{"compound": "Pd", "space_group": "Fm-3m", "system": "at 4 GPa", "observed": "Pd (Fm-3m) at ambient pressure: volume = 14.71 Å³/atom (diffraction)", "method": "DFT-PBEsol", "volume [Å³/atom]": 14}
{"compound": "B2AlPSb2", "space_group": "I-4m2", "method": "DFT-PBEsol", "volume [Å³/atom]": 19}
{"compound": "Nb2Ru3Ti", "space_group": "#123", "method": "DFT (r2SCAN)", "volume [Å³/atom]": 15}
{"compound": "Ag2H", "space_group": "P-3m1", "method": "RPBE", "volume [Å³/atom]": 13}